Crystal & Space group & System & Theory & Remark & Result & experimental value \\
\hline
In$_{2}$Ga$_{3}$P$_{5}$ & Imm2 & - & WC & - & conduction-band effective mass 0.07 m₀ & - \\
orthorhombic magnesium silicon nitride & - & - & HSE06 & - & computed E$_{g}$ 5.34 eV & band gap = 5.6 eV (wurtzite-type superstructure, orthorhombic, powder, X-ray absorption and emission spectroscopy) \\
rock-salt KCl & Fm-3m & (110) surface, 11.3 Å film & PBE+D3(BJ)-ATM & - & CBM depth below vacuum 1.43 eV & KCl (Fm-3m): electron affinity = 0.4 eV \\
RuCoPtNi & P4mm & (110) facet, 3.7 Å film & PBEsol & - & E$_{vac}$ − E$_{F}$ 5.23 eV & - \\
In$_{3}$Ga$_{2}$As$_{3}$Sb$_{2}$ & Cm & neutral Vac$_\text{In}$ (next to 1 As and 3 Sb), 30-atom cell & HSEsol & - & computed energy of the lowest unoccupied state relative to the highest occupied state 0.000 eV & - \\
Pt$_{2}$Si$_{3}$ & P6$_{3}$/mmc & neutral Vac$_\text{Si}$ (6-fold site), 30-atom cell, Si-rich & PBEsol & - & energy of formation 1.25 eV & - \\
WSTe & R3m & sheet, 2 layers & LDA & doubtful & ionization potential (IP) 5.95 eV & - \\
zinc orthotellurate & R3 & neutral Vac$_\text{Te}$, 40-atom cell & PBE & - & net spin magnetic moment per cell 6 Bohr magnetons; maximum local spin moment 0.425 Bohr magnetons & - \\
Pd3P2S8 & P-3m1 & sheet, 2 layers & PBE+D3(BJ) & - & ionization potential (IP) 6.26 eV & - \\
CoPdSi$_{2}$ & P2$_{1}$ & (100) facet, 13.9 Å film & PBE & - & surface energy σ 0.84 J/m^2 & - \\
mercuric sulfate & Pmn2$_{1}$ & (100) facet, 16.4 Å film & r2SCAN & - & computed direct gap E$_{g}$,dir 2.359 eV & - \\
4H-tin disulfide & - & sheet, 1 layer & HSE06@PBE & - & computed E$_{g}$ 2.38 eV & bulk SnS2 (4-layer polytype, P63mc): band gap = 2.22 eV (optical absorption) \\
TaC & F-43m & (110) surface, 8.4 Å film & PBEsol & - & density of states within about 0.2 eV of the Fermi energy 0.344 states/eV per atom & - \\
SnGeSSe$_{3}$ & Cm & - & r2SCAN+D3(BJ) & - & conduction-band effective mass 0.32 m₀ & - \\
Y$_{2}$GeSiO$_{7}$ & Cm & N$_\text{O}$ (site 1 of 5), 1 in 21 & PBE & - & substitutional energy 5.05 eV & - \\
B$_{8}$As$_{4}$BiSb$_{3}$ & I-4m2 & - & PET-OMat-S (machine-learned potential) & - & K$_{0}$ 105 GPa & - \\
InAlNSb & P3m1 & (11-20) surface, 3.9 Å film & LDA & doubtful: it includes the strain energy of another functional's geometry & surface energy σ 0.32 J/m^2 & - \\
rock salt cesium chloride & - & (001) facet, 10.4 Å film & PBEsol & - & CBM depth below vacuum 1.11 eV & - \\
TiFeSb & F-43m & (110) surface, 6.2 Å film & MACE-MPA-0 (machine-learned potential) & - & surface energy σ 1.46 J/m^2 & - \\
potassium molybdate & Fd-3m & - & HSE06@PBE & - & computed largest spacing between adjacent energy levels near the Fermi level 6.434 eV; computed energy of the lowest unoccupied state relative to the highest occupied state 6.434 eV & - \\
AgTiGe & - & (10-10) film, about 12 Å thick (on the ordered crystal's own axes) & WC & - & magnetization M 0.14 μB/atom & - \\
CaSeO4 & I41/a & neutral O vacancy, 24-atom cell, from the pure elements & PBEsol & - & energy of formation 1.11 eV & - \\
PbSnSeTe & R3m & (11-20) surface, 6.7 Å film & LDA & - & CBM depth below vacuum 4.18 eV & - \\
B1 magnesium selenide & - & - & PBEsol & - & a-axis lattice constant 5.448 Å; ρ$_{calc}$ 4.243 g/cm3; average nearest-neighbor distance 2.724 Å; mean bond length at the Mg site for 6-fold coordination 2.724 Å & a = 5.45 Å (rock-salt, 298 K), density = 4.2 g/cm³ (rock salt) \\
Ta2NbGe6 & C222 & (001) surface, 6.7 Å film & PBEsol & - & E$_{vac}$ − E$_{F}$ 4.38 eV & - \\
silicon disulfide & Pa-3 & (001) facet, 5.7 Å film & PW91 & doubtful: it includes the strain energy of another functional's geometry & surface energy σ -0.60 J/m^2 & - \\
Ge$_{2}$SiC & P3m1 & neutral Vac$_\text{Ge}$ (next to 3 Ge and 1 Si), 32-atom cell & GFN1-xTB (tight binding) & - & density of states within about 0.4 eV of the Fermi energy 0.173 states/eV per atom & - \\
Mo6RhNi & Pm-3 & - & vdW-DF-cx & - & density of states within about 0.4 eV of the Fermi energy 1.123 states/eV per atom & - \\
SiGe & Amm2 & (010) facet, 9.9 Å film, hydrogen-capped & r2SCAN & - & ionization potential (IP) 4.63 eV & - \\
H$_{4}$MnO$_{2}$Cl$_{2}$ & C2/m & - & LDA & - & maximum local spin moment 4.101 Bohr magnetons & - \\
CsGaS$_{2}$-mC16 & - & (001) facet, 5.5 Å film & MACE-MPA-0+D3(BJ) (machine-learned potential) & - & surface energy σ 0.47 J/m^2 & - \\
TiAg & P4/nmm & (110) surface, 8.0 Å film & SevenNet-l3i5 (machine-learned potential) & - & surface energy σ 1.17 J/m^2 & - \\